CaS (P63/mmc)
functional: revPBE+D3(BJ)
remark: without LO-TO splitting
highest zone-center phonon frequency: 272 cm-1
expt.: CaS (Fm-3m): highest zone-centre phonon = 229 cm⁻¹ (single crystal, infrared reflection)